First-principles data

1. K2Cu in P6/mmm: HSE06 electronic density of states near the Fermi level (within about 0.2 eV) 0.350 states/eV per atom, average band velocity magnitude at EF 7.714 10⁵ m/s, c11 7.87 GPa, c12 14.29 GPa, c13 0.28 GPa, c33 19.88 GPa
2. ordered ZrSi1.5Ge0.5 in Amm2: RPA@r²SCAN formation energy per atom -0.61 eV atom⁻¹
3. C6H8N2O2 in P21/c, 4.5 GPa: HSE06+D3(BJ) (remark: without LO-TO splitting) maximum zone-center phonon frequency (no LO-TO splitting) 3243 cm^-1
4. PtZnPb2O6 in R3, on the lattice of PtNiPb2O6: r²SCAN average distance from each atom to its closest neighbor 2.076 Å, average of the 6 shortest interatomic distances from the Zn site 2.113 Å
5. ZnInAsTe in R3m: PET-OMAD-S (machine-learned potential) lowest zone-centre optic mode frequency (negative when imaginary) 38.31 cm^-1
6. GdNiSb2 in P4/nmm: EV93 electronic density of states near the Fermi level (within about 0.2 eV) 0.635 states/eV per atom, spin polarization near the Fermi level -11.61 %, maximum site-projected spin moment 6.765 Bohr magnetons
7. Cu2TiF6 in P-31m: DD-PBE0 computed minimum direct band gap 1.655 eV
8. NaScAg2Cl6 in R3, 6 GPa: MACE-MPA-0 (machine-learned potential) c44 13.74 GPa, ν (Hill average) 0.419, longitudinal acoustic velocity (polycrystalline average) 4.249 km/s, S-wave velocity of the polycrystalline material 1.589 km/s, Debye temperature ΘD from the average sound velocity 193.1 K
9. TaVSn2Se8 in P-1: r²SCAN (remark: doubtful: it includes the strain energy of another functional's geometry) formation energy per atom -0.62 eV atom⁻¹
10. TaIrCo4 in F-43m, (001) biaxial strain, ε = -0.75%: r²SCAN (remark: doubtful) orbital moment of the most magnetic element 0.069 Bohr magnetons, E_strain 1.674 meV/atom, average in-plane stress (tensile positive) -2.851 GPa
11. Cu6AlSn in P-6m2: r²SCAN electronic density of states near the Fermi level (within about 0.2 eV) 0.299 states/eV per atom
12. CaRhCoP2 in I-4m2: r²SCAN (remark: doubtful: it includes the strain energy of another functional's geometry) formation energy per atom -0.91 eV atom⁻¹
13. Al2GeO2 in I4/mmm: r²SCAN crystallographic density Dx 3.939 g/cm3, average distance from each atom to its closest neighbor 2.141 Å, a-axis length 3.355 Å, c-axis lattice parameter 11.88 Å, average of the 4 shortest interatomic distances from the Al site 1.881 Å
14. Pt2SbN3 in P21: r²SCAN mean radius of the first coordination shell around the antimony site 2.117 Å
15. TlSe-type In0.5Ga0.5Se: PBEsol computed band gap 0.00 eV
16. ordered MgMnS1.5Se0.5 in Cm, ε_[001] = +1%, uniaxial: HSE06 net spin moment 0.00 μB/atom
17. TlNbF8 in Amm2, constrained to the ScNbF8 lattice: PBEsol total (electronic + ionic) dielectric constant 12.6
18. calcium acetylide (CaC2) in I4/mmm, (001) biaxial strain, ε = +4.5%: optB88-vdW computed band gap 1.88 eV
19. Sc2H2IBr3 in P3m1: RPA@r²SCAN formation energy per atom -1.47 eV atom⁻¹
20. xenon (Xe) in P63/mmc, 4 GPa: DD-r²SCANH computed minimum direct band gap 9.354 eV [observed: Xe (Fm-3m) at ambient pressure: band gap = 9.28 eV (experimental value quoted from Haensel et al.)]
21. LiBa4Ta3O12 in Im-3m: HSE06 volume per atom 13.8 Å³/atom [observed: LiBa4Ta3O12 (P63mc): volume = 13.91 Å³/atom (diffraction)]
22. chalcopyrite silver aluminium sulfide: HSE06 a-axis length 5.736 Å, c-axis lattice parameter 10.38 Å, crystallographic density Dx 3.870 g/cm3, average distance from each atom to its closest neighbor 2.338 Å [observed: a = 5.707, c = 10.28 Å (chalcopyrite, 298 K), density = 3.94 g/cm³ (chalcopyrite)]
23. SnPtS2Se2 in Pm, constrained to the TiPtS2Se2 lattice: GW (G0W0@r²SCAN) computed band gap 1.06 eV
24. Sc2PdZn in Fm-3m: WC electronic density of states near the Fermi level (within about 0.2 eV) 0.628 states/eV per atom, average band velocity magnitude at EF 4.651 10⁵ m/s
25. ordered Ga0.75Al0.25P0.5Sb0.25As0.25 in P1, 2 GPa: ωB97X computed band gap 5.32 eV
26. ordered Ga0.2In0.8As0.2P0.8 in R3m: r²SCAN crystallographic density Dx 4.806 g/cm3, average distance from each atom to its closest neighbor 2.505 Å, a-axis length 4.143 Å, c-axis lattice parameter 50.75 Å, average of the 4 shortest interatomic distances from the P site 2.535 Å
27. InLiS in R-3m: PBEsol volume per atom 23.2 Å³/atom
28. MgCuCl3 in R-3: HSE06 computed minimum direct band gap 4.479 eV
29. Ge4RuCo4Ni in P4/mmm: PET-OMat-S (machine-learned potential) modulus of rigidity (Hill average) 28.16 GPa, polycrystalline Young's modulus (Hill) 79.89 GPa, c11 214.3 GPa, c12 155.9 GPa, c13 123.0 GPa, c33 239.7 GPa
30. ordered InSb0.5As0.5 in P-6m2, 2 GPa: r²SCAN-L electronic density of states near the Fermi level (within about 0.4 eV) 0.432 states/eV per atom
31. TaNb2WCo8 in P3m1: HISS computed band gap 0.00 eV
32. NaBaP in F-43m: r²SCAN computed minimum direct band gap 1.942 eV